Computed values

[HSE06] Y-Pd compound YPd2 (space group Fd-3m, #227): volume = 18.7 Å³ per atom
[PET-OMat-S (machine-learned potential)] Cu-Pt-Pd-Au compound CuPtPd4Au2 (space group I4/mmm, #139): volume = 15.6 Å³ per atom
[HSE06+D3] C7H6N2 (space group P21), at 1 GPa: volume = 8.9 Å³ per atom [measured: C7H6N2 (P21) at ambient pressure: volume 9.55 Å³/atom (110 K, diffraction)]
[r²SCAN] UPd2Ge2 (space group I4/mmm) (remark: not the ground state; doubtful): volume = 18.5 Å³ per atom
[MACE-MPA-0 (machine-learned potential)] Cd2ZnTe3 (cadmium zinc telluride) (space group P3m1, #156): volume = 34.4 Å³ per atom
[PET-OMat-S (machine-learned potential)] Cu-Sn compound Cu7Sn3 (space group C2/m, #12), +1.5% uniaxial strain along [001]: volume = 15.3 Å³ per atom
[rev-vdW-DF2] Zr3S2Te4 (space group P3m1, #156): volume = 27.4 Å³ per atom
[rev-vdW-DF2] VPtTe4 (vanadium platinum telluride) (space group P2/m, #10): volume = 25.8 Å³ per atom
[PBEsol] Hf-Ag-In compound Hf4AgIn3 (space group I4/mmm, #139), +1% biaxial strain in the (100) plane: volume = 20.4 Å³ per atom
[r²SCAN] MnCo2Cu4Pt (space group Fmm2): volume = 12.3 Å³ per atom
[HSE06] Nb-Rh compound Nb8Rh (space group I4/mmm, #139): volume = 17.3 Å³ per atom
[r2SCAN+D3(BJ)] W3TaS6Te2 (space group Imm2, #44): volume = 20.2 Å³ per atom
[PBEsol] Ga2AlB2N5 (space group R3m, #160), at 3 GPa: volume = 8.9 Å³ per atom
[r2SCAN+rVV10] Cs2NiIClBr2 (space group Pm, #6): volume = 39.9 Å³ per atom
[r²SCAN] PbCd2SeTe2 (space group P3m1, #156), at 2 GPa: volume = 34.7 Å³ per atom
[PBEsol] Y-U-Bi compound YUBi2 (space group P4/mmm, #123): volume = 30.3 Å³ per atom
[r²SCAN] Ti-Mo-Co compound Ti2Mo5Co (space group Pmmm, #47): volume = 15.1 Å³ per atom
[PBEsol] Ti2CoNiSi2 (titanium cobalt nickel silicide) (space group R3m, #160), +1% biaxial strain in the (0001) plane: volume = 14.4 Å³ per atom
[r2SCAN+D3(BJ)-ATM] La-Rh-Cd compound La2Rh3Cd (space group R-3m, #166): volume = 20.0 Å³ per atom
[r²SCAN] TiMoGe (titanium molybdenum germanide) (space group Pnma, #62), at 7.5 GPa: volume = 15.2 Å³ per atom
[PBEsol] Ba-Y-Bi compound BaYBi (space group I4/mmm, #139): volume = 36.0 Å³ per atom
[LDA] Se (space group C2221), -3% uniaxial strain along [010] (remark: doubtful: it relaxed to a cell whose proportions differ from the given one's by over 8%): volume = 24.8 Å³ per atom [measured: unstrained Se (P21/c): volume 29.25 Å³/atom (150 K, diffraction)]
[HSE06] SrPdBr6 (space group R-3), +2% uniaxial strain along [1-100]: volume = 31.4 Å³ per atom
[PBEsol] ordered Rb0.4Na0.6Br (space group C2/m, #12), -0.5% uniaxial strain along [001]: volume = 31.8 Å³ per atom
[vdW-DF3-opt1] CrN2 (chromium nitride) (space group P-6m2, #187): volume = 7.8 Å³ per atom
[PET-MAD-S 1.6+D3(BJ) (machine-learned potential)] In4PAsBiSb (space group Pm, #6): volume = 31.0 Å³ per atom
[PBEsol] Sn3Te (tin telluride) (space group I-4, #82): volume = 28.3 Å³ per atom
[LDA] Cd-Sn-Bi compound CdSnBi2 (space group Fm-3m, #225): volume = 26.9 Å³ per atom
[PBEsol] SrCaTi2O6 (strontium calcium titanium oxide) (space group I-42m, #121): volume = 11.4 Å³ per atom
[GFN1-xTB (tight binding)] InB3N4 (space group Cm, #8) (remark: doubtful: it relaxed to a cell whose proportions differ from the given one's by over 8%): volume = 12.0 Å³ per atom
[PBEsol] BiVCl6 (bismuth vanadium chloride) (space group R-3, #148), -1% uniaxial strain along [0001]: volume = 24.0 Å³ per atom
[r²SCAN] YPtAlGe (yttrium platinum aluminum germanide) (space group Cmcm, #63): volume = 19.3 Å³ per atom